Simulation summary

BaInO (No. 51) by r2SCAN -> cell volume per atom 23 Å³ per atom
Ag2CdGeTe3Se (No. 8) by r2SCAN+rVV10 -> cell volume per atom 30 Å³ per atom
CH (No. 194) by r2SCAN+rVV10 -> cell volume per atom 7 Å³ per atom
MnFe2Pt (No. 123) by r2SCAN -> cell volume per atom 14 Å³ per atom
Ni4SiP6S (R3) by r2SCAN -> cell volume per atom 14 Å³ per atom
BeGa2GeN4 (P-42m) by r2SCAN -> cell volume per atom 10 Å³ per atom
CsGaOF2 (Pbcm) by HSE06 -> cell volume per atom 21 Å³ per atom
CsIn2SbAs (No. 59) by PBEsol -> cell volume per atom 33 Å³ per atom
NiCrTiS4 (No. 74) by r2SCAN -> cell volume per atom 17 Å³ per atom
KBa3VAs4 (No. 218) by r2SCAN -> cell volume per atom 33 Å³ per atom
TiIn3 (No. 139) by r2SCAN -> cell volume per atom 21 Å³ per atom
Bi3Sb (No. 229) by r2SCAN+rVV10 -> cell volume per atom 33 Å³ per atom
Sr4Fe4O11 (No. 65) by r2SCAN+U -> cell volume per atom 12 Å³ per atom [observed: volume 12.17 Å³/atom (diffraction)]
ThMo2Ge2 (No. 74) by r2SCAN -> cell volume per atom 20 Å³ per atom
Pb2SnGeS4 (No. 160) by r2SCAN -> cell volume per atom 25 Å³ per atom
Rh2MoO6 (No. 136) by r2SCANh -> cell volume per atom 11 Å³ per atom [observed: volume 10.68 Å³/atom (diffraction)]
ScHf2C2 (No. 164) by r2SCAN+D4 -> cell volume per atom 15 Å³ per atom
Na4YSb3Se8 (R-3m) by r2SCAN -> cell volume per atom 26 Å³ per atom
TlNbO2F2 (No. 8) by r2SCAN+rVV10 -> cell volume per atom 16 Å³ per atom
TiVAl4B12 (No. 191) by r2SCAN -> cell volume per atom 8 Å³ per atom
PbSn2Te3 (No. 36) by r2SCAN+rVV10 -> cell volume per atom 33 Å³ per atom
Ba2Hg(BO3)2 (Aea2) by r2SCAN0 -> cell volume per atom 17 Å³ per atom
Sr2Ir (No. 225) by r2SCAN -> cell volume per atom 31 Å³ per atom
HfZrOs2Sb2 (No. 115) by r2SCAN -> cell volume per atom 21 Å³ per atom
YZr4N4 (No. 87) by r2SCAN+rVV10 -> cell volume per atom 14 Å³ per atom
AuS (gold monosulfide) (No. 66) by r2SCAN -> cell volume per atom 29 Å³ per atom
Y2Cd14Ga3 (No. 166) by PBEsol -> cell volume per atom 21 Å³ per atom
BeNbTe (No. 63) by r2SCAN+rVV10 -> cell volume per atom 19 Å³ per atom
Ca9FeO10 (No. 12) by r2SCAN+U -> cell volume per atom 13 Å³ per atom
NaNiO2 (sodium nickel dioxide) (No. 59) by r2SCAN+U -> cell volume per atom 10 Å³ per atom [observed: NaNiO2 (C2/m): volume 9.98 Å³/atom (diffraction)]
Li2Ti5N7 (C2/m) by r2SCAN -> cell volume per atom 9 Å³ per atom
Heusler MgNi2Sn by r2SCAN -> cell volume per atom 14 Å³ per atom [observed: volume 14.17 Å³/atom (diffraction)]